Task: estimate the HSE06 hybrid DFT result for W2CuRh in Pmm2.
Answer: calculated band gap 0.00 eV

Q: What does HSE06+D3 give for 1T-PtS2 in P-3m1?
A: The calculated band gap is 1.40 eV.
Measurements on it find a band gap of 0.7 eV (powder, quoted from Hulliger).

Task: estimate the GGA-PBEsol result for TiVSi in P4/nmm (uniaxial strain ∥ [100]: +2%, transverse dimensions constant).
Answer: calculated band gap 0.00 eV

Task: estimate the HISS result for Sr2BiI in R-3m.
Answer: calculated band gap 1.76 eV

Task: estimate the HSE06 hybrid DFT result for ZrRu4Si3 in P4/mmm (fixed ZrRu4Al3 cell).
Answer: calculated band gap 0.00 eV

Task: estimate the GGA-PBEsol result for Ni6SbAs in Cmmm.
Answer: calculated band gap 0.00 eV

Task: estimate the QSGW result for alpha-AgGaO2 (ε_[11-20] = +2%, uniaxial).
Answer: calculated band gap 2.82 eV
Measurements on unstrained AgGaO2 (α, R-3m) find a band gap of 2.4 eV.

Q: What does GGA-PBEsol give for K3H2Br in P-3m1?
A: The calculated band gap is 3.53 eV.